{"formula": "wolframite-type GaNbO4", "xc": "HSE06", "theoretical Eg [eV]": 4.75}
{"formula": "AlB2-type MnB2", "sg": "P6/mmm, #191", "xc": "PBEsol+DMFT", "long-time d-shell moment in the paramagnet (maximum over sites) [Bohr magnetons]": 1.816, "max. instantaneous d moment [Bohr magnetons]": 2.501}
{"formula": "Zr3Ta3Al2C4", "sg": "P3m1, #156", "xc": "r2SCAN", "lattice parameter a [Å]": 3.210, "c [Å]": 19.38}
{"formula": "Sr4PbS5", "sg": "I4/mmm", "case": "(100) surface, 4.2 Å film", "xc": "HSE06", "ionization energy [eV]": 5.08}
{"formula": "Sc3NO3", "sg": "P21/m, #11", "case": "(010) facet, 6.3 Å thick layer", "xc": "HLE16", "conduction band minimum below the vacuum level [eV]": 3.42}
{"formula": "PtGaSi", "sg": "P4/nmm", "xc": "HSE06", "DOS near EF (about ±0.4 eV) [states/eV per atom]": 0.276}
{"formula": "GaAl2C", "sg": "P63/mmc, #194", "case": "Cd on the Al site (CdAl), substituted fraction x = 1/36", "xc": "r2SCAN+D3(BJ)", "substitutional energy [eV]": 2.56}
{"formula": "ScCuGa", "sg": "Pnma", "xc": "AM05", "DOS near EF (about ±0.4 eV) [states/eV per atom]": 0.613}
{"formula": "Pb4S3Te", "sg": "Pm", "case": "neutral Te-on-S antisite (site 1 of 3), 32-atom cell, from the pure elements", "xc": "rVV10", "energy of formation [eV]": 0.58}
{"formula": "Ga2Al4As5Sb", "sg": "R3, #146", "case": "Zn on the Ga site (ZnGa) (next to 4 As), substituted fraction x = 1/8", "xc": "LDA", "remark": "doubtful: it includes the strain energy of another functional's geometry", "substitutional energy [eV]": 0.69}
{"formula": "Sc4InS2", "sg": "Cmcm, #63", "case": "neutral missing In atom (VIn), 28-atom cell, chemical potentials of the pure elements", "xc": "r2SCAN", "energy of formation [eV]": 2.43}
{"formula": "PrRu2P2", "sg": "I4/mmm, #139", "case": "(100) facet, 8.1 Å thick layer", "xc": "PBEsol", "electron work function [eV]": 4.01}
{"formula": "Co2V2O7", "sg": "C2/m, #12", "xc": "PBEsol", "volume per atom [Å^3/atom]": 11.4, "lab value": "Co2V2O7 (P21/c): volume 11.71 Å³/atom (diffraction)"}
{"formula": "AsS2", "sg": "P21, #4", "case": "Te on the S site (TeS) (site 6 of 8), 3.12% Te substitution", "xc": "LC-ωPBE", "theoretical largest Eg near the Fermi energy [eV]": 6.643, "theoretical ε(lowest unoccupied) − ε(highest occupied) [eV]": 6.643}
{"formula": "Ca3Pd4Bi2", "sg": "C2/m, #12", "case": "(001) facet, 8.9 Å thick layer", "xc": "PBEsol", "electron work function [eV]": 2.81}
{"formula": "CdZn7S6Te2", "sg": "Cm", "case": "Bi substituting for Te (next to 1 Cd and 3 Zn), 1 in 4", "xc": "HSE06", "theoretical ε(lowest unoccupied) − ε(highest occupied) [eV]": 0.000}
{"formula": "1T-VSe2", "sg": "P-3m1", "case": "In substituting for V, 1 in 9", "xc": "r2SCAN+D3(BJ)", "remark": "doubtful", "total magnetic moment per cell [Bohr magnetons]": 8.14, "maximum atom-resolved spin moment [Bohr magnetons]": 1.459}
{"formula": "TiGeO4", "sg": "P21212, #18", "case": "neutral missing O atom (VO) (next to 2 Ge and 1 Ti), 24-atom cell, chemical potentials of the pure elements", "xc": "PBEsol", "energy of formation [eV]": 3.95}
{"formula": "YZrAs", "sg": "I4/mmm", "xc": "LDA", "DOS near EF (about ±0.4 eV) [states/eV per atom]": 0.844}
{"formula": "Sr2Ca4La", "sg": "P3m1, #156", "case": "neutral antisite Sr on the La sublattice (SrLa), 28-atom cell, chemical potentials of the pure elements", "xc": "PBEsol", "energy of formation [eV]": 0.02}
{"formula": "NbMo7", "sg": "R-3m", "case": "neutral Nb-on-Mo antisite (site 1 of 3), 32-atom cell, Nb-rich", "xc": "HSE06", "remark": "doubtful: it includes the strain energy of another functional's geometry", "energy of formation [eV]": -0.44}
{"formula": "TaWMo2", "sg": "Immm, #71", "xc": "EAM (force field)", "isotropic shear modulus μ (Hill approximation) [GPa]": 114.9, "aggregate Young's modulus Y (VRH) [GPa]": 300.2, "Poisson's ratio νH in the Hill approximation": 0.306, "polycrystalline longitudinal sound velocity [km s⁻¹]": 5.378, "polycrystalline shear wave velocity [km s⁻¹]": 2.841, "elastic Debye temperature θD [K]": 373.4}
{"formula": "WMn2Si", "sg": "Fm-3m, #225", "xc": "PBEsol", "volume per atom [Å^3/atom]": 11.8}
{"formula": "PtNi3Si5", "sg": "P3m1", "xc": "HSE06", "DOS near EF (about ±0.4 eV) [states/eV per atom]": 0.235}